Calculated properties

1. RaWOS3 [P1, no. 1]: r2SCAN+rVV10 volume 26 Å³ per atom
2. SiO2: α-quartz with 3 C added, structure 5b93e0: PBEsol relative energy (starting structure = 0) -1.14 eV
3. TlCu4Ga3Cl16 [C222, no. 21]: PBE0 computed band gap with SOC 3.05 eV, ρ_calc 3.05 g/cm^3
4. RbLiY2O4 [P2/m]: r²SCAN computed electronic band gap 4.4 eV
5. α-MoSi2: r²SCAN ΔE_f -0.5 eV atom⁻¹; vs observed: formation enthalpy = -132 kJ/mol (298 K, Knudsen effusion)
6. (dimethylamino)triethyltin at 350 °C: B3LYP-D3(BJ) oxide-surface transition-state energy -0.62 eV, energy change for the reaction on oxide -0.79 eV
7. Hg2GeO4 [C2/c]: r2SCAN+rVV10 magnetization M 0.0 μB per atom
8. BaHg [Pm-3m]: PBE volume 37 Å³ per atom
9. Ba2RhIrSb2 [P-4m2], (001) surface: r2SCAN+rVV10 electron work function 2.3 eV
10. Ba2ZnBiN(001) [P21/m, no. 11]: r2SCAN+rVV10 specific surface energy 0.6 J/m^2
11. Rb2K2In2O3 [P-1], (010) surface: r2SCAN+rVV10 ionization potential (semilocal DFT) 1.83 eV, depth of the conduction band minimum below the vacuum level in semilocal DFT 0.82 eV
12. Sc2HCl [P3m1, no. 156]: BEEF-vdW ΔE_f -0.9 eV atom⁻¹